[DFT-r2SCAN] Ba-Pt compound BaPt (space group #194): density = 9.05 g cm⁻³, energy above the convex hull of competing phases = -43 meV/atom, cohesive energy Ec = 4.75 eV per atom, DOS(EF) = 0.25 per eV per atom
[DFT-PBEsol] AlB2-type YB2 (space group P6/mmm): ρ(300 K) = 12.8 micro-ohm cm; vs experiment: resistivity = 39 μΩ cm (300 K)
[G0W0 with spin-orbit coupling] magnesium gallium telluride MgGa2Te4 (space group #82): computed band-gap energy = 2.32 eV
[DFT-HSE06] strontium zinc tungstate (space group #87): computed band-gap energy = 4.60 eV
[DFT-r2SCAN] delafossite copper tantalum nitride (space group #166): total magnetic moment per atom = 0.00 μ_B/atom
[r2SCAN, with a core hole] cesium rhodium phosphide CsRh2P2 (space group #139), element: Rh: mean Rh 3d5/2 BE (with core hole) = 308.05 eV, range of Rh 3d5/2 core-level binding energies across sites = 0.00 eV
[DFT-r2SCAN] Tl4Al3Ge3O12Cl (space group #143): mean atomic volume = 17.9 A^3/atom
[DFT-PBEsol] LuIn2 (space group P6/mmm): electrical resistivity of a square nanowire 8 nm wide at 300 K = 29.9 micro-ohm cm
[DFT-PBEsol] Nb-Pd compound Nb2Pd (space group #69): density = 9.87 g cm⁻³, DOS(EF) = 0.67 per eV per atom
[DFT-r2SCAN] lithium beryllium boride LiBe2B4 (space group #71): formation energy from the elements = 0.05 eV per atom
[Boltzmann equation in PET-MAD, on a structure that the potential relaxed and DFT didn't] lanthanum bismuth sulfide LaBiS3 (space group #62), temperature: 300: mean LTC at 300 K (phonon Boltzmann equation, machine-learned force field) = 1.23 W m-1 K-1, highest principal lattice thermal conductivity at 300 K from the Peierls–Boltzmann equation with a machine-learned force field = 2.23 W m-1 K-1, lowest directional lattice thermal conductivity at 300 K from the Boltzmann transport equation with a machine-learning interatomic potential = 0.59 W m-1 K-1, ratio of maximum to minimum directional lattice thermal conductivity at 300 K from the Boltzmann transport equation with a machine learning interatomic potential = 3.80, κL,avg (300 K, isotopically pure, BTE, MLIP) = 1.23 W m-1 K-1, average phonon linewidth-to-frequency ratio at 300 K from the Boltzmann transport equation with a machine-learned interatomic potential = 4.4 %
[DFT-r2SCAN] Lu-Hf-Au compound LuHfAu4 (space group #123): formation energy from the elements = -0.77 eV per atom
[r2SCAN+rVV10] thallium(I) borohydride (space group #129): mean atomic volume = 11.3 A^3/atom
[DFT-r2SCAN] Si2B3ON5 (space group Cm), no spin: computed Eg^dir = 4.61 eV
[DFT-PBE] Ir-Pt-Be compound Ir4PtBe7 (space group #123): current spin polarization P (majority minus minority) = 0.0 %, plasma frequency anisotropy (ωp,max − ωp,min) = 4.41 eV
[DFT-r2SCAN] actinium magnesium oxide Ac2MgO4 (space group #139): total magnetic moment per atom = 0.00 μ_B/atom